Calculated properties

ordered Mg0.5Zn0.5Te (#115), 1/1 SL / PET-OMAD-S (machine-learned potential) / mean lattice thermal conductivity at 300 K 10.53 W/(m K) / lattice thermal conductivity across the c axis at 300 K 11.20 W/(m K) / lattice thermal conductivity along the c axis at 300 K 9.190 W/(m K) / mean lattice thermal conductivity at 300 K with a single isotope of each element 10.88 W/(m K)
cubic VFeSb, ε_[001] = +1%, uniaxial / PET-OMat-S (machine-learned potential) / mean lattice thermal conductivity at 300 K 17.90 W/(m K) / lattice thermal conductivity across the c axis at 300 K 18.25 W/(m K) / lattice thermal conductivity along the c axis at 300 K 17.19 W/(m K) / mean lattice thermal conductivity at 300 K with a single isotope of each element 18.02 W/(m K); vs measured: unstrained VFeSb (half-Heusler, F-43m): thermal conductivity = 13 W/(m K) (298 K)
SrS2 (strontium disulfide) (#140), at 1.5 gigapascals / PET-MAD-S 1.6 (machine-learned potential) / mean lattice thermal conductivity at 300 K 6.232 W/(m K) / lattice thermal conductivity across the c axis at 300 K 6.398 W/(m K) / lattice thermal conductivity along the c axis at 300 K 5.902 W/(m K) / mean lattice thermal conductivity at 300 K with a single isotope of each element 6.279 W/(m K)
ordered Hf0.75Ti0.25S2 (#12) / r²SCAN (remark: doubtful) / mean lattice thermal conductivity at 300 K 2.745 W/(m K) / mean lattice thermal conductivity at 300 K with a single isotope of each element 2.752 W/(m K)
Ga2GeS (#122) / r²SCAN (remark: doubtful: two programs disagree under PBEsol) / mean lattice thermal conductivity at 300 K 9.802 W/(m K) / lattice thermal conductivity across the c axis at 300 K 9.841 W/(m K) / mean lattice thermal conductivity at 300 K with a single isotope of each element 9.987 W/(m K)
Mg3Zn2O5 (Immm), at 2 GPa / PET-OMat-S (machine-learned potential) / mean lattice thermal conductivity at 300 K 9.492 W/(m K) / mean lattice thermal conductivity at 300 K with a single isotope of each element 9.664 W/(m K)
zinc-blende GaP (F-43m) / r²SCAN / mean lattice thermal conductivity at 300 K 103.0 W/(m K) / mean lattice thermal conductivity at 300 K with a single isotope of each element 114.4 W/(m K); vs measured: thermal conductivity = 77 W/(m K) (zincblende, 298 K)
InVO4 (indium vanadate) (#63) / PET-OMat-S+D3(BJ) (machine-learned potential) / mean lattice thermal conductivity at 300 K 9.750 W/(m K) / mean lattice thermal conductivity at 300 K with a single isotope of each element 9.762 W/(m K)
Rb2MgZnF6 (#225) / r²SCAN / mean lattice thermal conductivity at 300 K 3.874 W/(m K) / mean lattice thermal conductivity at 300 K with a single isotope of each element 3.903 W/(m K)
Al3P2Sb (P3m1), -1.6% uniaxial strain along [11-20] / PET-OMAD-S+D3(BJ) (machine-learned potential) / mean lattice thermal conductivity at 300 K 22.04 W/(m K) / lattice thermal conductivity across the c axis at 300 K 26.47 W/(m K) / lattice thermal conductivity along the c axis at 300 K 13.18 W/(m K) / mean lattice thermal conductivity at 300 K with a single isotope of each element 22.21 W/(m K)
ordered GaSb0.125P0.875 (#216) / PET-OMAD-S+D3(BJ) (machine-learned potential) / mean lattice thermal conductivity at 300 K 28.74 W/(m K) / mean lattice thermal conductivity at 300 K with a single isotope of each element 29.91 W/(m K)
MgTe (magnesium telluride) (#160), -1% biaxial strain parallel to (0001) / PET-OMat-S (machine-learned potential) / mean lattice thermal conductivity at 300 K 9.317 W/(m K) / lattice thermal conductivity across the c axis at 300 K 9.262 W/(m K) / lattice thermal conductivity along the c axis at 300 K 9.426 W/(m K) / mean lattice thermal conductivity at 300 K with a single isotope of each element 9.601 W/(m K)
RbNaZnSe2 (#119) / r²SCAN / mean lattice thermal conductivity at 300 K 0.666 W/(m K) / lattice thermal conductivity across the c axis at 300 K 0.761 W/(m K) / lattice thermal conductivity along the c axis at 300 K 0.477 W/(m K) / mean lattice thermal conductivity at 300 K with a single isotope of each element 0.668 W/(m K)
MgZn2O3 (#156) / r²SCAN / mean lattice thermal conductivity at 300 K 39.03 W/(m K) / lattice thermal conductivity across the c axis at 300 K 42.36 W/(m K) / lattice thermal conductivity along the c axis at 300 K 32.37 W/(m K) / mean lattice thermal conductivity at 300 K with a single isotope of each element 42.25 W/(m K)
wurtzite gallium arsenide (#186) / r²SCAN / mean lattice thermal conductivity at 300 K 39.26 W/(m K) / lattice thermal conductivity across the c axis at 300 K 39.07 W/(m K) / mean lattice thermal conductivity at 300 K with a single isotope of each element 40.19 W/(m K); vs measured: GaAs (F-43m): thermal conductivity = 0.46 W/(cm K) (300 K)
Rb2Na2STe (#99) / r²SCAN / mean lattice thermal conductivity at 300 K 1.025 W/(m K) / lattice thermal conductivity across the c axis at 300 K 1.137 W/(m K) / lattice thermal conductivity along the c axis at 300 K 0.801 W/(m K) / mean lattice thermal conductivity at 300 K with a single isotope of each element 1.029 W/(m K)
BaO (barium oxide) (#176) / PET-MAD-S 1.6 (machine-learned potential) / mean lattice thermal conductivity at 300 K 2.251 W/(m K) / lattice thermal conductivity across the c axis at 300 K 1.404 W/(m K) / lattice thermal conductivity along the c axis at 300 K 3.946 W/(m K) / mean lattice thermal conductivity at 300 K with a single isotope of each element 2.255 W/(m K); vs measured: BaO (Fm-3m): thermal conductivity = 2.3 W/(m K) (300 K), thermal conductivity = 3 W/(m K) (ceramic, 298 K)
ordered Mg0.75Zn0.25O (#221), +1% biaxial strain parallel to (001) / PET-MAD-S 1.6 (machine-learned potential) / mean lattice thermal conductivity at 300 K 16.25 W/(m K) / lattice thermal conductivity across the c axis at 300 K 15.66 W/(m K) / lattice thermal conductivity along the c axis at 300 K 17.41 W/(m K) / mean lattice thermal conductivity at 300 K with a single isotope of each element 16.77 W/(m K)
Be3ZnSe4 (#215), at 8 gigapascals / PET-OMAD-S (machine-learned potential) / mean lattice thermal conductivity at 300 K 34.99 W/(m K) / mean lattice thermal conductivity at 300 K with a single isotope of each element 40.00 W/(m K)
Ga3P2As (#31) / PET-OMAD-S (machine-learned potential) / mean lattice thermal conductivity at 300 K 26.63 W/(m K) / mean lattice thermal conductivity at 300 K with a single isotope of each element 27.30 W/(m K)
InAl3P2As2 (#115), ε_[110] = +2%, uniaxial / PET-OMAD-S (machine-learned potential) / mean lattice thermal conductivity at 300 K 14.59 W/(m K) / lattice thermal conductivity across the c axis at 300 K 17.81 W/(m K) / lattice thermal conductivity along the c axis at 300 K 8.170 W/(m K) / mean lattice thermal conductivity at 300 K with a single isotope of each element 14.61 W/(m K)
Ag2CdGeSe4 (I-4) / r²SCAN (remark: doubtful) / mean lattice thermal conductivity at 300 K 0.548 W/(m K) / lattice thermal conductivity across the c axis at 300 K 0.553 W/(m K) / lattice thermal conductivity along the c axis at 300 K 0.539 W/(m K) / mean lattice thermal conductivity at 300 K with a single isotope of each element 0.549 W/(m K)
ScAuO2 (#194), +0.5% biaxial strain parallel to (0001) / PET-OMat-S (machine-learned potential) / mean lattice thermal conductivity at 300 K 14.36 W/(m K) / lattice thermal conductivity across the c axis at 300 K 11.37 W/(m K) / lattice thermal conductivity along the c axis at 300 K 20.32 W/(m K) / mean lattice thermal conductivity at 300 K with a single isotope of each element 14.36 W/(m K)
ordered Mg0.25Cd0.75S (#156) / PET-OMat-S (machine-learned potential) / mean lattice thermal conductivity at 300 K 9.662 W/(m K) / lattice thermal conductivity across the c axis at 300 K 10.68 W/(m K) / lattice thermal conductivity along the c axis at 300 K 7.620 W/(m K) / mean lattice thermal conductivity at 300 K with a single isotope of each element 10.01 W/(m K)